Task: estimate the r2SCAN result for orthorhombic WTiSi₂ (#31).
Answer: calculated E_gap 0.00 eV

Task: estimate the HSEsol result for trigonal TiSn₃S₈ (#156).
Answer: calculated E_gap 1.34 eV

Q: What does PBE0 give for C18H16Cl2N4O2S2 (P-1)?
A: The calculated E_gap is 4.31 eV.

Task: estimate the PBEsol+SOC result for orthorhombic CeNi (#63) (+1% uniaxial strain along [010], other dimensions held).
Answer: calculated E_gap 0.00 eV
Experiment gives unstrained CeNi (Cmcm) a band gap of 0 eV (a metal, no gap).

Task: estimate the HISS result for tetragonal TiRh₄Zn₂Ge (#123) (P4/mmm order with 67% unlike pairs).
Answer: calculated E_gap 0.00 eV

Q: What does revTPSS give for ZrMoWO8 (Cm) (at 6 GPa)?
A: The calculated E_gap is 3.11 eV.

Q: What does optPBE-vdW give for orthorhombic NbV₂P (#63) (-2% biaxial strain in the (001) plane)?
A: The calculated E_gap is 0.00 eV.

Q: What does PBEsol give for rhombohedral HfPd₄Sn₃ (#166)?
A: The calculated E_gap is 0.00 eV.

Task: estimate the WC result for tetragonal CaCoPtSi₂ (#119).
Answer: calculated E_gap 0.00 eV

Task: estimate the PBEsol result for MnCo4Ga3 (Pmmm) (+2.4% biaxial strain in the (100) plane).
Answer: calculated E_gap 0.00 eV

Task: estimate the BLYP+D3(BJ) result for monoclinic PNO₂F₆ (#12) (+2% biaxial strain in the (001) plane, other dimensions held).
Answer: calculated E_gap 2.82 eV

Task: estimate the LDA result for V4GaC2As (P-6m2).
Answer: calculated E_gap 0.00 eV

Q: What does MS-B86bl give for cubic Cu₃AsS₄ (#215) (+3% uniaxial strain along [001])?
A: The calculated E_gap is 0.00 eV.
When unstrained Cu3AsS4 (phase not stated) is measured, the band gap is 1.24 eV (298 K).

Task: estimate the BEEF-vdW result for orthorhombic MnFe₃PdNi₅ (#25).
Answer: calculated E_gap 0.00 eV

Task: estimate the HSEsol result for tetragonal MoFeGa (#107) (remark: doubtful).
Answer: calculated E_gap 0.00 eV

Task: estimate the LDA result for hexagonal Ti₄InPbN₂ (#187) (-3.6% biaxial strain in the (0001) plane, other dimensions held).
Answer: calculated E_gap 0.00 eV

Q: What does HSE06 give for monoclinic SrTiN₂O₈ (#15) (-1.2% biaxial strain in the (100) plane)?
A: The calculated E_gap is 3.79 eV.

Task: estimate the HSE06 result for YAP (yttrium orthoaluminate) (+3% biaxial strain in the (100) plane, other dimensions held).
Answer: calculated E_gap 7.10 eV

Task: estimate the M05 result for cubic La₂Zr₂Se₇ (#227).
Answer: calculated E_gap 2.56 eV

Task: estimate the PBEsol result for hexagonal ScNi₃Ga₂ (#194).
Answer: calculated E_gap 0.00 eV

Task: estimate the HSE06@PBE result for monoclinic PbSi₄C₅ (#8).
Answer: calculated E_gap 1.63 eV

Q: What does HSE06 give for tetragonal Cs₂AgCuBr₆ (#139) (remark: doubtful)?
A: The calculated E_gap is 0.39 eV.

Q: What does r2SCAN give for tetragonal Mg₅S₄Te (#82)?
A: The calculated E_gap is 3.55 eV.

Task: estimate the PBEsol+DMFT result for rhombohedral WRu₂Co (#166).
Answer: calculated E_gap 0.00 eV

Q: What does BEEF-vdW give for rhombohedral Bi₈Te₃ (#166) (at 2 GPa)?
A: The calculated E_gap is 0.00 eV.

Q: What does PBEsol give for trigonal Mg₃S₂Te (#164) (-1% uniaxial strain along [11-20])?
A: The calculated E_gap is 0.00 eV.

Q: What does HSE06 give for hexagonal LaYO₃ (lanthanum yttrium oxide) (#187) (-0.8% biaxial strain in the (0001) plane)?
A: The calculated E_gap is 3.16 eV.

Task: estimate the PBEsol result for LaAlO3 (Imma).
Answer: calculated E_gap 3.73 eV
In the lab, LaAlO3 (perovskite) shows a band gap of 5.6 eV (d-state bandgap).

Task: estimate the PBEsol result for trigonal In₃Ga₂BSb₆ (#156).
Answer: calculated E_gap 0.00 eV

Q: What does PBEsol+SOC give for trigonal WPtSe₂Te₂ (#164)?
A: The calculated E_gap is 0.00 eV.

Task: estimate the PBEsol result for triclinic K₄AuI₂Cl (#2).
Answer: calculated E_gap 3.00 eV

Q: What does RS-DDH give for monoclinic C₁₃H₁₀N₄Te₅ (#5)?
A: The calculated E_gap is 2.51 eV.